First-principles data

* InScO3 (space group P3m1), 1:1 superlattice: HSE06 hybrid DFT computed band gap 3.65 eV
* Mo4S3Se4Te (space group P3m1): r2SCAN meta-GGA computed band gap 0.00 eV
* ordered Mo0.5W0.5S1.5Se0.5 (space group P3m1), 1:1 superlattice: GLLB-SC computed band gap 1.01 eV
* Zn3LiNaTe4 (space group F-43m), 2:2 superlattice: HSE06@PBE computed band gap 2.15 eV
* CdI2, sheet, two layers, parallel, I over a deeper I: DFT (PBE) computed band gap 2.36 eV
* 1T-TiSeS, 1:1 superlattice: rev-vdW-DF2 computed band gap 0.00 eV
* Bi2SeTe2, freestanding sheet, bilayer, parallel stacking, Te over Se: HSEsol computed band gap 0.90 eV
* RuCoO3 (space group R3c): r2SCAN meta-GGA (remark: not the ground state) computed band gap 0.00 eV
* BaP2 (space group P6/mmm): DFT (PBE) computed band gap 0.00 eV
* Li2Mg2BiAs (space group Pmm2), 3 + 3 superlattice: r²SCAN+rVV10 computed band gap 0.00 eV
* ThPS (space group P4/nmm): revTPSS computed band gap 0.00 eV; vs experimental value: band gap 0 eV (metallic, no gap)
* WSSe, freestanding sheet, untwisted bilayer, Se facing a hollow of the other layer: PBE+D3(BJ) computed band gap 1.06 eV
* ordered Al0.5Ga0.5N (space group Pmc21), 1:1 superlattice: GW (G0W0 from PBE) computed band gap 4.11 eV
* anatase-type ZrO2 (space group I41/amd): mBJ computed band gap 4.91 eV; vs experimental value: ZrO2 (phase not stated): band gap 5.8 eV (gate oxide)
* PtSe2, sheet, two layers, turned 180°, Se over a deeper Se: DFT-LDA computed band gap 0.40 eV
* In2GaAlAs2P2 (space group Pmm2), 2 + 2 superlattice: PBE0@PBE computed band gap 2.34 eV
* In6N2P2SbAs (space group P3m1), 2:2 superlattice: DFT (PBEsol) computed band gap 0.00 eV
* VTiGe2Si2 (space group F222), 1:1 superlattice: r2SCAN meta-GGA computed band gap 0.00 eV
* ordered Mg0.5Cd0.5Se0.5S0.5 (space group Pc), 2:2 superlattice: revPBE computed band gap 1.75 eV
* CdMgZn2Se2S2 (space group P3m1), 4 + 4 superlattice: PBE0@PBE computed band gap 2.51 eV
* ordered Na0.5Li0.5NbO3 (space group R3), 2:2 superlattice: HSE06 hybrid DFT computed band gap 4.65 eV
* Ni2Pt3CoFe2 (space group Pmm2): DFT (PBE) computed band gap 0.00 eV
* NbTaSrLi2O7 (space group I4mm), 1:1 superlattice: HSE06@PBE computed band gap 3.52 eV
* ordered Al0.5In0.5N (space group Cm): PBE0@PBE computed band gap 2.76 eV; vs experimental value: Al0.5In0.5N (alloy, wurtzite, P63mc): optical gap 2.56 eV (film, sputtered on sapphire, degenerate n-type 10^20-10^21 cm-3, Burstein-Moss shifted)